First-principles data

According to HSE06 hybrid DFT, a (0001)-oriented slab of Mo2VTi2 (about 14 Å thick, orientation given in the ordered crystal's axes, with hafnium in place of the outermost titanium) has a calculated bandgap energy of 0.00 eV.
According to HSE06 hybrid DFT, the (110) surface of Nb3SiN (Cmcm) (12.5 Å film) has a calculated bandgap energy of 0.00 eV.
At the r2SCAN meta-GGA level, tetragonal Cu2La (100) (#141) (11.9 Å slab) shows a calculated bandgap energy of 0.00 eV.
According to r2SCAN meta-GGA, cubic ordered Rb0.5K0.5Cl (110) (#225) (5.4 Å slab) has a calculated bandgap energy of 5.01 eV.
At the HSE06 hybrid DFT level, orthorhombic CuLuO3 (100) (#62) (6.1 Å slab) shows a calculated bandgap energy of 1.81 eV.
At the HSE06 hybrid DFT level, K2AuBr5 (I4mm) shows a calculated bandgap energy of 1.48 eV.
According to r2SCAN+D3(BJ)-ATM, monoclinic Al2Ga4AsSb5 (#5) has a calculated bandgap energy of 0.81 eV.
According to HSE06 hybrid DFT, orthorhombic GaNi5Ir2 (110) (#69) (10.4 Å slab) has a calculated bandgap energy of 0.00 eV.
At the HSE06 hybrid DFT level, tetragonal Ni4TaP2 (#136) shows a calculated bandgap energy of 0.00 eV.
At the HSE06 hybrid DFT level, monoclinic Ga5Mg (110) (#12) (14.7 Å slab) shows a calculated bandgap energy of 0.00 eV.
At the HISS level, tetragonal B3N2P (#119) shows a calculated bandgap energy of 2.78 eV.
At the r2SCAN meta-GGA level, a (010) film of La3Au2As4 (about 8 Å thick (on the ordered crystal's own axes), with Sb for the outermost As) shows a calculated bandgap energy of 0.00 eV.
According to HSE06 hybrid DFT, monoclinic Rb2O4ICl (#12) has a calculated bandgap energy of 3.06 eV.
According to rVV10, a freestanding sheet of trigonal AsP (#156) (2 layers thick) has a calculated bandgap energy of 0.89 eV. When bulk AsP (alloy, Cmce) is measured, the band gap is 0.23 eV (FTIR absorption).
According to HSE12, tetragonal Cu4Ni2Ca (100) (#139) (9.3 Å slab) has a calculated bandgap energy of 0.00 eV.
At the HSE06 hybrid DFT level, tetragonal AlCuCoTa (#99) shows a calculated bandgap energy of 0.00 eV.
According to r2SCAN meta-GGA, tetragonal TlKCl4 (101) (#88) (12.6 Å slab) has a calculated bandgap energy of 2.93 eV.
According to TASK, a freestanding sheet of rhombohedral GeAs2Te4 (#166) (layer count 1) has a calculated bandgap energy of 0.64 eV.
At the HSE06 hybrid DFT level, a freestanding sheet of tetragonal PbIn2F4 (#139) (4 layers thick) shows a calculated bandgap energy of 1.40 eV.
At the HSE06 hybrid DFT level, half-Heusler RhHfAs (110) (8.5 Å slab) shows a calculated bandgap energy of 0.30 eV.
At the HSE12s level, a sheet of CdBr2 (R-3m) (3 layers) shows a calculated bandgap energy of 4.36 eV.
At the HSE06 hybrid DFT level, a (110)-oriented slab of AlGaGe (with a thickness of about 11 Å, orientation given in the ordered crystal's own axes) shows a calculated bandgap energy of 0.00 eV.
According to TPSS, tetragonal MgRbP (#129) has a calculated bandgap energy of 1.80 eV.
At the HSE06 hybrid DFT level, a (110)-oriented slab of lithium chloride (LiCl) (around 12 angstroms thick, outermost lithium swapped out for copper) shows a calculated bandgap energy of 4.27 eV.